First-principles data

* TaMo2WTe8 (space group No. 44): HSE06 hybrid DFT density of states within about 0.4 eV of the Fermi level 0.213 states/eV per atom
* Bi6Se5 (space group No. 12): AM05 density of states within about 0.4 eV of the Fermi level 0.437 states/eV per atom
* MnCu14Sn (space group No. 123): optB88-vdW density of states within about 0.4 eV of the Fermi level 0.377 states/eV per atom, spin polarisation near the Fermi level -20.04 %, largest spin moment on one atom 3.651 μB
* paramelaconite (Cu4O3): GGA-PBEsol density of states within about 0.4 eV of the Fermi level 0.447 states/eV per atom, spin polarisation near the Fermi level 3.63 %, largest spin moment on one atom 0.244 μB [experiment: ordered moment = 0.46 μB (for Cu, on Cu²⁺, the only magnetic site, by neutron diffraction, on a natural single crystal)]